First-principles data

Task: estimate the PET-OMAD-S (machine-learned potential) result for MoSrBa₂O₆ (#225).
Answer: volume 15.6 Å³ per atom

Task: estimate the r²SCAN result for In₄Cu₄La₃ (#217).
Answer: volume 23.0 Å³ per atom

Q: What does r²SCAN give for In6AlPSb6 (Imm2)?
A: The volume is 32.8 Å³ per atom.

Task: estimate the vdW-DF3-opt1 result for vacancy-ordered double perovskite PtCs₂Cl₆ (ε_[110] = +1.6%, uniaxial).
Answer: volume 28.3 Å³ per atom
When unstrained PtCs2Cl6 (Fm-3m) is measured, the volume is 29.35 Å³/atom (diffraction).

Q: What does SevenNet-0 (machine-learned potential) give for Sc₂HfLa₆ (#12) (C2/m-ordered, unlike-pair fraction 67%)?
A: The volume is 32.1 Å³ per atom.

Q: What does r²SCAN give for Ta₂O₅ (#12) (ε_[001] = +0.8%, uniaxial) (remark: doubtful: it relaxed to a cell whose proportions differ from the given one's by over 8%)?
A: The volume is 17.6 Å³ per atom.
Experiment gives unstrained Ta2O5 (Pmmm) a volume of 12.73 Å³/atom (diffraction).

Q: What does PET-OMat-S (machine-learned potential) give for Nb₅P (#65)?
A: The volume is 17.2 Å³ per atom.

Task: estimate the GGA-PBEsol result for Ti6Al3C2N (P6322) (+1.5% biaxial strain in the (0001) plane).
Answer: volume 13.7 Å³ per atom

Q: What does r²SCAN+rVV10 give for Zr4N2O5 (I4cm) (+1% biaxial strain in the (110) plane)?
A: The volume is 12.0 Å³ per atom.

Q: What does GGA-PBEsol give for BaAsBS₄ (#12)?
A: The volume is 24.4 Å³ per atom.

Q: What does r²SCAN give for Na₆Si₂O₇ (#13) ((001) in-plane biaxial strain of -1%)?
A: The volume is 12.9 Å³ per atom.

Task: estimate the r²SCAN result for TiAu4 (I4/m) (+1.5% uniaxial strain along [110]).
Answer: volume 17.0 Å³ per atom

Q: What does r²SCAN give for LaSO (#64)?
A: The volume is 19.5 Å³ per atom.
Experimentally, it has a volume of 19.43 Å³/atom (diffraction).

Task: estimate the HSE result for In₃TiC₃ (#194) (remark: doubtful: a missing or small moment may come from starting with too little spin, or none).
Answer: volume 15.3 Å³ per atom

Q: What does SevenNet-0 (machine-learned potential) give for Ta2V3Rh (R-3m)?
A: The volume is 15.3 Å³ per atom.

Task: estimate the PET-OMAD-S (machine-learned potential) result for AlRu₂Lu₃ (#123) ((001) in-plane biaxial strain of -3.6%).
Answer: volume 18.5 Å³ per atom

Task: estimate the r²SCAN result for FeHf₃ (#63).
Answer: volume 19.0 Å³ per atom

Q: What does MACE-MPA-0 (machine-learned potential) give for TaNbIr6 (P-6m2)?
A: The volume is 15.1 Å³ per atom.

Q: What does GGA-PBEsol give for Au₆TaMg (#123)?
A: The volume is 17.2 Å³ per atom.

Task: estimate the rev-vdW-DF2 result for Nb2MoSe4Te2 (P3m1).
Answer: volume 23.8 Å³ per atom

Task: estimate the PET-OMAD-S+D3(BJ) (machine-learned potential) result for C32H16O6 (P21/c) (at 3 GPa).
Answer: volume 8.5 Å³ per atom
In the lab, C32H16O6 (P21/c) at ambient pressure shows a volume of 10.56 Å³/atom (diffraction).

Task: estimate the GGA-PBEsol result for GaSr₂Se₄ (#14).
Answer: volume 26.7 Å³ per atom

Q: What does GGA-PBEsol give for Hf₂N₂Se (#194) ((0001) in-plane biaxial strain of +0.8%)?
A: The volume is 14.9 Å³ per atom.

Q: What does r²SCAN-L give for RuPt (P4/mmm)?
A: The volume is 14.7 Å³ per atom.